Computed values

Formula & Space group & System & Theory & Mean atomic volume [A^3/atom] & experiment \\
\hline
tetragonal RuBi$_{4}$Cl$_{2}$ & I4/m, tetragonal & - & HSE06+D3 & 30.5 & - \\
orthorhombic AlB$_{3}$N$_{4}$ & Imm2, orthorhombic & - & rev-vdW-DF2 & 10.3 & - \\
orthorhombic NiPdIn$_{2}$ & Pmm2, orthorhombic & - & r2SCAN meta-GGA & 16.3 & - \\
tetragonal PtPd$_{2}$Cu$_{9}$ & P4/mmm, tetragonal & -1% uniaxial strain parallel to [100] & r2SCAN meta-GGA & 12.4 & - \\
monoclinic PtPd$_{2}$NiGe$_{4}$ & Pm, monoclinic & - & SOGGA11 & 16.0 & - \\
monoclinic KInP$_{2}$S$_{7}$ & C2, monoclinic & - & r2SCAN meta-GGA & 25.7 & volume 24.74 Å³/atom (diffraction) \\
trigonal Ag$_{3}$In$_{2}$ & P$\bar{3}$m1, trigonal & - & AM05 & 20.4 & - \\
trigonal Ga$_{3}$Sc$_{5}$N$_{7}$P & P3m1, trigonal & - & DFT (PBEsol) & 14.1 & - \\
triclinic C$_{4}$H$_{12}$F$_{4}$O$_{2}$Se$_{2}$Sn$_{2}$ & P$\bar{1}$, triclinic & - & PET-MAD-S 1.6+D3(BJ) (machine-learned potential) & 11.8 & - \\
rhombohedral HfZr$_{2}$Co$_{9}$ & R$\bar{3}$m, rhombohedral & (0001) in-plane biaxial strain of -2% & DFT (PBEsol) & 12.1 & - \\
cubic Ga$_{4}$SbBi$_{3}$ & P$\bar{4}$3m, cubic & - & PET-MAD-S 1.6 (machine-learned potential) & 31.3 & - \\
trigonal PbHg$_{2}$Te$_{3}$ & P$\bar{3}$m1, trigonal & pressure: 1 GPa & r2SCAN meta-GGA & 29.7 & - \\
tetragonal Sb$_{5}$Te$_{2}$ & I4/mmm, tetragonal & - & DFT-LDA & 26.9 & - \\
tetragonal YPt$_{2}$Ge$_{2}$ & I4/mmm, tetragonal & - & PET-OMat-S (machine-learned potential) & 18.9 & - \\
rhombohedral In$_{3}$Al$_{5}$PAs$_{7}$ & R3m, rhombohedral & - & DFT (PBEsol) & 24.5 & - \\
monoclinic C$_{2}$N$_{4}$O$_{4}$Te$_{3}$ & C2/c, monoclinic & +3% uniaxial strain parallel to [100] & rVV10 & 17.6 & - \\
monoclinic AuAg$_{2}$Sn$_{4}$ & C2/m, monoclinic & - & DFT (PBEsol) & 22.8 & - \\
rhombohedral CdTe & R$\bar{3}$m, rhombohedral & - & PBEsol+D3 & 29.9 & CdTe (F-43m): volume 34.01 Å³/atom (diffraction) \\
tetragonal MgLi$_{2}$PbS$_{4}$ & I$\bar{4}$2m, tetragonal & - & r2SCAN meta-GGA & 22.8 & - \\
Ag2InSbSe4 & C2 & - & r2SCAN meta-GGA & 29.5 & - \\
tetragonal Cu$_{5}$Zn$_{4}$Pb & P4/mmm, tetragonal & - & PET-OMAD-S (machine-learned potential) & 13.9 & - \\
MnRhCoAl & P42/mmc & - & MACE-MPA-0 (machine-learned potential) & 13.0 & - \\
rhombohedral Al$_{4}$Zr$_{2}$C$_{5}$ & R$\bar{3}$m, rhombohedral & - & r2SCAN meta-GGA & 12.0 & Al4Zr2C5 (R3m): volume 11.86 Å³/atom (diffraction) \\
orthorhombic Ni$_{3}$Cu$_{3}$Ga$_{2}$ & Pmmm, orthorhombic & (010) in-plane biaxial strain of -1.5% & r2SCAN meta-GGA & 11.4 & - \\